DFT results

1. CsCaHfNbO6 (F-43m, cubic): HSE06 calculated energy gap 3.84 eV
2. NaHgSc2Te4 (P4/mmm, tetragonal): PBEsol electronic DOS in a window of about ±0.2 eV centered on the Fermi energy 0.319 states/eV per atom
3. lithium aluminate (P3m1, trigonal): MACE-MPA-0 (machine-learned potential) cell volume per atom 10.3 A^3/atom [experiment: LiAlO2 (P41212): volume 10.43 Å³/atom (345 K, diffraction)]
4. ordered TiGe0.5Si0.5 (C222, orthorhombic): PET-MAD-S 1.6 (machine-learned potential) (remark: without LO-TO splitting) highest-frequency Γ mode without LO–TO splitting 368 cm-1
5. TaZrGe2 (Cmmm), at 5 GPa: r2SCAN cell volume per atom 17.3 A^3/atom
6. Ga4Al2P3As3 (Cm, monoclinic), +3% axial strain along [010] at fixed cross-section: HSE06@PBE calculated energy gap 1.40 eV
7. ordered Sn0.5Ge0.5Te (Cm, monoclinic): LDA lowest zone-center optical phonon frequency (negative if imaginary) 39.73 cm-1
8. Cd3ZnTe2Se2 (Amm2, orthorhombic), -3.6% strain applied along the [001] axis: r2SCAN CBM effective mass 0.10 m_e